Task: estimate the r²SCAN+U+rVV10 result for CoSnO4 (P2_1/c).
Answer: atomic volume 10 Å^3/atom

Task: estimate the r²SCAN+rVV10 result for NbV2Se2 (P-3).
Answer: atomic volume 18 Å^3/atom

Task: estimate the r2SCAN result for ScCr2N2 (R-3m).
Answer: atomic volume 11 Å^3/atom

Task: estimate the r2SCAN result for MnBe4Al (P-6m2).
Answer: atomic volume 9 Å^3/atom

Q: What does r²SCAN+U+rVV10 give for CsLiMg3Co8Si16O40F8 (C2)?
A: The atomic volume is 13 Å^3/atom.

Task: estimate the r²SCAN+U result for InTiO3 (P-31m).
Answer: atomic volume 16 Å^3/atom

Task: estimate the r2SCAN result for SrNbVO6 (P2_1/c).
Answer: atomic volume 14 Å^3/atom

Task: estimate the r2SCAN result for ZnSi2O5 (P6/mmm).
Answer: atomic volume 17 Å^3/atom

Q: What does r2SCAN give for Pd2O(SO4) (I41/a)?
A: The atomic volume is 12 Å^3/atom.

Task: estimate the r²SCAN+U result for YPtCrO5 (P2_12_12_1).
Answer: atomic volume 11 Å^3/atom

Task: estimate the r2SCAN result for BaMg2Sn (Cmcm).
Answer: atomic volume 30 Å^3/atom

Q: What does r2SCAN give for L12 FeNi3 (Pm-3m)?
A: The atomic volume is 11 Å^3/atom.
In experiments on FeNi3 (Pm-3m), the volume is 11.14 Å³/atom (diffraction).

Task: estimate the r2SCAN result for ordered LaBeGe0.5Si0.5 (P-6m2).
Answer: atomic volume 21 Å^3/atom

Q: What does r²SCAN+rVV10 give for CuGaP (Pmm2)?
A: The atomic volume is 17 Å^3/atom.

Task: estimate the r2SCAN result for PdHf2O6 (C2/c).
Answer: atomic volume 12 Å^3/atom

Task: estimate the r2SCAN result for Mo5Si2 (Pm).
Answer: atomic volume 15 Å^3/atom

Task: estimate the r²SCAN+rVV10 result for CuAu2TiSe4 (P2_1/m).
Answer: atomic volume 22 Å^3/atom

Q: What does r2SCAN give for pyrite-type iron diselenide?
A: The atomic volume is 16 Å^3/atom.
In the lab, FeSe2 (Pnnm) shows a volume of 16.61 Å³/atom (diffraction).

Task: estimate the r2SCAN result for Mn4Fe5 (I4/mmm).
Answer: atomic volume 13 Å^3/atom

Q: What does r2SCAN give for LaYCrO6 (P-1)?
A: The atomic volume is 14 Å^3/atom.

Q: What does r2SCAN give for Lu2ZnO4 (P-3m1)?
A: The atomic volume is 14 Å^3/atom.

Q: What does r2SCAN give for La2Co3 (Cmce)?
A: The atomic volume is 20 Å^3/atom.
In experiments on La2Co3 (Cmce), the volume is 19.59 Å³/atom (diffraction).

Q: What does r²SCAN+rVV10 give for Bi2ZnZrO6 (Pba2)?
A: The atomic volume is 14 Å^3/atom.

Q: What does r²SCAN+U+rVV10 give for FeScSb2O6 (Pcc2)?
A: The atomic volume is 14 Å^3/atom.

Task: estimate the r2SCAN result for LaNbO3 (P2_1).
Answer: atomic volume 14 Å^3/atom

Task: estimate the r2SCAN result for Y7Ge (P2_1/c) (without spin polarization).
Answer: atomic volume 31 Å^3/atom

Q: What does r2SCAN give for V2AuGe (I-4m2)?
A: The atomic volume is 15 Å^3/atom.

Task: estimate the r²SCAN+rVV10 result for RuTeS (Pbca).
Answer: atomic volume 19 Å^3/atom

Task: estimate the r²SCAN+rVV10 result for Fr2SbH (Cmcm).
Answer: atomic volume 40 Å^3/atom

Q: What does r²SCAN+rVV10 give for Au4PCl (P-3)?
A: The atomic volume is 20 Å^3/atom.

Task: estimate the r2SCAN result for Y2MoN3 (P21/m).
Answer: atomic volume 13 Å^3/atom

Q: What does r2SCAN give for Mo2Ga2C (P63/mmc)?
A: The atomic volume is 14 Å^3/atom.